{"formula": "Sr₂IrPdO₆", "sg": "I4/m", "xc": "PBE", "mean atomic volume [Å³ per atom]": 13.3}
{"formula": "Sn₂Si₃Ge₄C", "sg": "P3m1", "xc": "PBE", "mean atomic volume [Å³ per atom]": 22.5}
{"formula": "MgRh₆P₄", "sg": "P6̄m2", "xc": "PET-MAD-S 1.6 (machine-learned potential)", "mean atomic volume [Å³ per atom]": 13.7, "experiment": "volume 13.69 Å³/atom (diffraction)"}
{"formula": "Ca₂BiTaO₆", "sg": "P2₁/c", "case": "at 8 gigapascals", "xc": "PBE", "mean atomic volume [Å³ per atom]": 13.5}
{"formula": "willemite-II Si₃N₄", "xc": "LDA", "mean atomic volume [Å³ per atom]": 9.4, "experiment": "Si3N4 (P63/m): volume 10.39 Å³/atom (150 K, diffraction)"}
{"formula": "WMo", "sg": "Cmmm", "case": "+1.6% [001] uniaxial strain", "xc": "AM05", "mean atomic volume [Å³ per atom]": 15.6}
{"formula": "MgZnBi₄O₁₂", "sg": "Pm", "case": "-0.8% isotropic strain within the (001) plane", "xc": "PET-OMat-S+D3(BJ) (machine-learned potential)", "mean atomic volume [Å³ per atom]": 13.5}
{"formula": "Ga₄Sb₃As", "sg": "P4̄3m", "xc": "PBEsol", "mean atomic volume [Å³ per atom]": 27.1}
{"formula": "Sr₅Bi₃", "sg": "P6₃/mcm", "xc": "PBEsol", "mean atomic volume [Å³ per atom]": 37.3}
{"formula": "Ta2WMo3C6", "sg": "Cm", "case": "+1.5% uniaxial strain along [001]", "xc": "PET-OMat-S (machine-learned potential)", "mean atomic volume [Å³ per atom]": 10.8}
{"formula": "orthorhombic tridymite (SiO₂)", "sg": "C222₁", "xc": "SevenNet-l3i5+D3(BJ) (machine-learned potential)", "mean atomic volume [Å³ per atom]": 14.7, "experiment": "volume 15.08 Å³/atom (diffraction)"}
{"formula": "Co₈Si₃Ge", "sg": "Pm", "case": "+0.5% isotropic strain within the (001) plane", "xc": "MACE-MPA-0 (machine-learned potential)", "mean atomic volume [Å³ per atom]": 10.9}
{"formula": "Mg5HgO6", "sg": "C2/m", "xc": "PBE", "mean atomic volume [Å³ per atom]": 10.6}
{"formula": "GeF₂", "sg": "Pnma", "xc": "rev-vdW-DF2", "mean atomic volume [Å³ per atom]": 16.0, "experiment": "GeF2 (P212121): volume 16.73 Å³/atom (diffraction)"}
{"formula": "Ge", "xc": "PBE", "mean atomic volume [Å³ per atom]": 24.1, "experiment": "volume 22.64 Å³/atom (298 K, diffraction)"}
{"formula": "Nb₄CP₃", "sg": "Pmmm", "case": "at 5 gigapascals", "xc": "PBEsol", "mean atomic volume [Å³ per atom]": 14.4}